Compound & Symmetry & System & Functional & Remark & Result & lab value \\
\hline
monoclinic chromium manganese iodide (CrMn$_{2}$I$_{6}$) & C2/m & (001) plane strained biaxially by +0.5% & r²SCAN+rVV10 & - & calculated band gap E$_{g}$ 0.4 eV & - \\
Cu2Ga2Se2TeS & P1 & - & PET-OMAD-S (machine-learned potential) & - & B$_{0}$ 66 GPa & - \\
Sc4Ir3 & R-3m & +0.5% uniaxial strain along [11-20] & r²SCAN+D3(BJ)-ATM & - & density of electronic states g(E) within roughly 0.2 eV on either side of the Fermi level 0.583 states/eV per atom & - \\
orthorhombic barium palladium fluoride (BaPdF$_{5}$) & Immm & (001) plane strained biaxially by -0.5% & DFT-r2SCAN & - & unit cell dimension a 4.368 Å; b-axis length 6.681 Å; cell length c 8.939 Å; volumetric mass density 4.312 g cm⁻³; mean NN distance 2.064 Å; shortest bond length from Ba to its first coordination sphere 2.532 Å & - \\
trigonal scandium uranium cobalt germanide (Sc$_{3}$UCo$_{6}$Ge$_{2}$) & P3m1 & +3% (0001) biaxial strain, out-of-plane dimension fixed & DFT-r2SCAN & - & density of electronic states g(E) within roughly 0.4 eV on either side of the Fermi level 0.969 states/eV per atom; elastic strain energy 26.16 meV/atom; average in-plane stress (σ$_{xx}$ + σ$_{yy}$)/2 (tensile > 0) 9.177 GPa & - \\
trigonal GeSb$_{4}$S$_{7}$ & P$\bar{3}$m1 & - & rev-vdW-DF2 & - & reciprocal of the direction-averaged inverse hole effective mass 0.357 m_0 & - \\
tetragonal ordered Mg$_{0.5}$Cd$_{0.5}$Se & P$\bar{4}$m2 & - & DFT-HSE06 & - & calculated band gap E$_{g}$ 2.4 eV & - \\
tetragonal calcium silver antimonide (CaAg$_{6}$Sb$_{2}$) & P4/mmm & - & MACE-MPA-0 (machine-learned potential) & - & B$_{0}$ 56 GPa & - \\
GdCoPbSi2 & Aem2 & - & DFT-PBEsol & - & formation energy per atom -0.4 eV per atom & - \\
BiCa2HfO6 & P21/c, no. 14 & - & DFT-PBEsol & - & density of electronic states g(E) within roughly 0.4 eV on either side of the Fermi level 0.221 states/eV per atom & - \\
Co3Ni4 & I4/mmm & - & PET-OMat-S (machine-learned potential) & without LO-TO splitting & highest Γ-point phonon frequency 279 cm^-1 & - \\
tetragonal yttrium indium gallium nitride (Y$_{2}$InGa$_{2}$N$_{5}$) & I4mm & - & r²SCAN+rVV10 & doubtful & reciprocal of the direction-averaged inverse hole effective mass 0.883 m_0 & - \\
cubic MoPtAgAl intermetallic & F$\bar{4}$3m & - & PET-OMat-S (machine-learned potential) & - & lowest ω$_{opt}$(Γ) (< 0 if imaginary) 106.0 cm^-1 & - \\
cubic GeF$_{4}$ & I$\bar{4}$3m & pressurized to 2 GPa & DD-r²SCANH & - & calculated minimum vertical band gap 12.37 eV; median of the energy distribution of optical transitions 21.16 eV & - \\
monoclinic C$_{10}$H$_{4}$N$_{2}$S$_{2}$ & P2$_{1}$/c & (010) plane strained biaxially by +2% & r²SCAN+D3(BJ) & - & unit cell dimension a 3.897 Å; b-axis length 9.578 Å; cell length c 12.02 Å; volumetric mass density 1.602 g cm⁻³; mean NN distance 1.238 Å; shortest bond length from S to its first coordination sphere 1.707 Å & C10H4N2S2 (P21/c): a = 3.908, b = 9.883, c = 12.009 Å (single crystal, 293 K, single-crystal X-ray diffraction, on the paper's own axes) \\
tetragonal ScPt$_{6}$Ag intermetallic & P4/mmm & (001) plane strained biaxially by +1.6% & DFT-r2SCAN & - & density of electronic states g(E) within roughly 0.2 eV on either side of the Fermi level 0.939 states/eV per atom; elastic strain energy 6.395 meV/atom; average in-plane stress (σ$_{xx}$ + σ$_{yy}$)/2 (tensile > 0) 3.821 GPa & - \\
tetragonal NbW$_{7}$ intermetallic & P4/mmm & uniaxial strain ε = +2.4% along [110] & DFT-PBEsol & - & density of electronic states g(E) within roughly 0.2 eV on either side of the Fermi level 0.380 states/eV per atom; elastic strain energy 11.56 meV/atom; uniaxial stress (tension positive) 9.539 GPa & - \\
trigonal IrAgCoCu intermetallic & P3m1 & - & DFT-PBEsol & - & net magnetization 0.5 μB/atom & - \\
tetragonal Mo$_{2}$Al$_{3}$ intermetallic & I4/mmm & (001) plane strained biaxially by +1.2% & DFT-HSE06 & - & calculated band gap E$_{g}$ 0.0 eV & - \\
trigonal ordered Hf$_{0.2}$Ti$_{0.8}$S$_{2}$ & P$\bar{3}$m1 & (0001) plane strained biaxially by -3% & rVV10 & - & density of electronic states g(E) within roughly 0.4 eV on either side of the Fermi level 0.219 states/eV per atom & - \\
tetragonal CdHf$_{2}$Mo intermetallic & P4/mmm & - & MS-B86bl & - & formation energy per atom -0.1 eV per atom & - \\
cubic strontium hafnium molybdenum oxide (Sr$_{2}$HfMoO$_{6}$) & Fm$\bar{3}$m & - & DFT-HSE06 & - & calculated band gap E$_{g}$ 0.0 eV & - \\
orthorhombic cesium uranium zirconium telluride (CsUZrTe$_{5}$) & Pmma & - & HISS & - & calculated band gap E$_{g}$ 0.0 eV & - \\
monoclinic strontium tin sulfide (Sr$_{2}$SnS$_{3}$) & C2/c & - & DFT-PBEsol & doubtful & electron effective mass 0.45 m_0 & - \\